Calculated properties

cubic B3LiMg4N6 (space group No. 229) was studied in r²SCAN, where its magnetic moment per atom equals 0.00 Bohr magnetons per atom.
Within r²SCAN, Fe2NiAl (space group F-43m) is found to have a magnetic moment per atom of 1.27 Bohr magnetons per atom. Measurements on it find a saturation moment per atom of 1.115 μB (inverse Heusler, Hg2CuTi type, SQUID magnetometry).
Ir3Te8 (space group R-3) was studied in r²SCAN, where its magnetic moment per atom equals 0.00 Bohr magnetons per atom.
Within PBE, orthorhombic B6W (space group No. 20) is found to have a magnetic moment per atom of 0.00 Bohr magnetons per atom.
Within PBE, orthorhombic AsTeTi (space group No. 71) is found to have a magnetic moment per atom of 0.00 Bohr magnetons per atom.
Within r²SCAN, triclinic Cs5I4O2Sc (space group No. 2) is found to have a magnetic moment per atom of 0.00 Bohr magnetons per atom.
Cs9Ni8O17 (space group P1) was studied in r²SCAN (remark: the magnetic order is undecided), where its magnetic moment per atom equals 0.21 Bohr magnetons per atom.
LuSbO4 (space group Cmc21) was studied in r²SCAN, where its magnetic moment per atom equals 0.00 Bohr magnetons per atom.
tetragonal CoGeHZr (space group No. 129) was studied in r²SCAN, where its magnetic moment per atom equals 0.00 Bohr magnetons per atom.
tetragonal BC2P (space group No. 122) was studied in r²SCAN, where its magnetic moment per atom equals 0.00 Bohr magnetons per atom.
monoclinic CuFePbS3 (space group No. 9) was studied in r²SCAN, where its magnetic moment per atom equals 0.00 Bohr magnetons per atom.
Within r²SCAN, tetragonal B2Rh5Sc2Ti (space group No. 127) is found to have a magnetic moment per atom of 0.00 Bohr magnetons per atom.
Within PBE, K2AuH5 (space group P4/mmm) is found to have a magnetic moment per atom of 0.00 Bohr magnetons per atom.
monoclinic Cl4KTlZn (space group No. 11) was studied in r2SCAN+rVV10, where its magnetic moment per atom equals 0.00 Bohr magnetons per atom.
monoclinic Al2H4NaRb (space group No. 11) was studied in r²SCAN, where its magnetic moment per atom equals 0.00 Bohr magnetons per atom.
trigonal EuF4La2O2 (space group No. 164) was studied in r²SCAN (remark: the magnetic order is undecided), where its magnetic moment per atom equals 0.78 Bohr magnetons per atom.
Within r²SCAN, tetragonal B4CsIr4 (space group No. 86) is found to have a magnetic moment per atom of 0.00 Bohr magnetons per atom.
cotunnite-type S2Th was studied in HSEsol, where its magnetic moment per atom equals 0.00 Bohr magnetons per atom.
Within r²SCAN, cubic Eu2InMg (space group No. 225) is found to have a magnetic moment per atom of 0.00 Bohr magnetons per atom.
Within r2SCAN+D3, monoclinic F12LaSb3 (space group No. 8) is found to have a magnetic moment per atom of 0.00 Bohr magnetons per atom.
L12 ScPt3 (space group Pm-3m) was studied in PBE, where its magnetic moment per atom equals 0.00 Bohr magnetons per atom.
monoclinic BaF5OPa (space group No. 5) was studied in r²SCAN, where its magnetic moment per atom equals 0.00 Bohr magnetons per atom.
Within r²SCAN, Mg4CoNi3Si4 (space group Pm) is found to have a magnetic moment per atom of 0.00 Bohr magnetons per atom.
orthorhombic Co2K3Ni4Te6 (space group No. 71) was studied in r²SCAN (remark: the magnetic order is undecided), where its magnetic moment per atom equals 0.00 Bohr magnetons per atom.